DFT results

Measurements on CaFeO6Si2 (C2/c) find a static permittivity of 9 (hedenbergite). When CaFeO₆Si₂ hedenbergite is calculated with revPBE+D3, the ε(0) is 35.8.
In the lab, HoO4P (I41/amd) shows a bulk modulus of 152 GPa (zircon, single crystal, 300 K, high-pressure single-crystal XRD). We ran BLYP, Reuss's bound, as under hydrostatic pressure on tetragonal HoO₄P (I4₁/amd) and found that its bulk modulus B is 126 GPa.
Experimentally, Bi2Cs (Fd-3m) has a Debye temperature of 123 K (single crystal, calorimetric, low-temperature specific heat). When Laves phase Bi₂Cs is calculated with r2SCANh, the Debye temperature θD is 113 K.
We ran r2SCAN+U on spinel CdFe₂O₄ and found that its spin magnetic moment of Fe is 4.02 Bohr magnetons.
When tetragonal Au₂Ge₂La (I4/mmm) is calculated with vdW-DF-cx, the longitudinal wave velocity vl is 3.75 km/s, the transverse sound velocity is 1.87 km/s and the Debye temperature θD is 227 K.
In experiments on SbSI (Pnma), the band gap is 1.89 eV (paraelectric orthorhombic Pnma, single crystal, 300 K, optical absorption spectroscopy). We ran HISS on paraelectric SbSI (Pnma) (on the r2SCAN+rVV10 structure) and found that its calculated band-gap energy is 2.52 eV.
Experiment gives Er (P63/mmc) a C33 of 85.54 GPa (hexagonal, single crystal, 298 K) and a C44 of 28.1 GPa (hcp, single crystal, 298 K). When Er (P63/mmc) is calculated with r2SCAN0 (remark: perhaps far from converged in the k-mesh), the second-order elastic constant C33 is 115 GPa, the second-order elastic constant C44 is 37.4 GPa and the second-order elastic constant C66 is 34.9 GPa.
In experiments on Au2Nb (P6/mmm), the volume is 16.89 Å³/atom (diffraction). When hexagonal Au₂Nb (P6/mmm) is calculated with SCAN, the volume per atom is 16.8 A^3/atom.
When MgCu2-type CePt₂ is calculated with DFT-HSE06, the volume per atom is 19.5 A^3/atom.
When LiZnPO4 (Cc) is calculated with DFT-PBE, the clamped-ion dielectric permittivity ε(∞) is 2.67.
In the lab, Bi2O6Sr (P-31m) shows a volume of 15.77 Å³/atom (diffraction). When trigonal Bi₂O₆Sr (P-31m) is calculated with DFT-HSE06, the volume per atom is 16.0 A^3/atom.
We ran r2SCAN+D3 on livingstonite HgS₈Sb₄ and found that its length of lattice vector a is 21.688 Å, its length of lattice vector b is 3.928 Å, its c lattice constant is 30.292 Å and its angle between the a and c axes is 104.12 °.
In experiments on Se2Ti (P-3m1), the volume is 21.80 Å³/atom (diffraction). When 1T-Se₂Ti is calculated with DFT-PBEsol, the volume per atom is 20.8 A^3/atom.
As measured, CsDyTe3Zn (Cmcm) has a = 4.384, b = 16.709, c = 11.619 Å (153 K, diffraction, on the paper's own axes). We ran B3LYP on orthorhombic CsDyTe₃Zn (Cmcm) and found that its length of lattice vector a is 4.523 Å, its length of lattice vector b is 17.601 Å and its c lattice constant is 11.953 Å.
When hexagonal Co₃Nb (P6₃mc) is calculated with HSEsol, the length of lattice vector a is 4.805 Å and the c lattice constant is 15.240 Å.
Experimentally, Al2MgO4 (Fd-3m) has a shear modulus of 108.2 GPa (300 K, isotropic average from single-crystal moduli), a Young's modulus of 238 GPa (spinel, ceramic, 298 K), a Poisson's ratio of 0.26 (spinel, polycrystal, 293 K), a C11 of 292.2 GPa (spinel, single crystal, 300 K) and a C12 of 153.72 GPa (spinel, single crystal, 298 K). We ran DFT-r2SCAN on Al₂MgO₄ spinel and found that its polycrystalline shear modulus G is 108 GPa, its aggregate Young's modulus is 275 GPa, its polycrystalline Poisson's ratio ν is 0.275, its second-order elastic constant C11 is 287 GPa, its second-order elastic constant C12 is 162 GPa and its second-order elastic constant C13 is 162 GPa.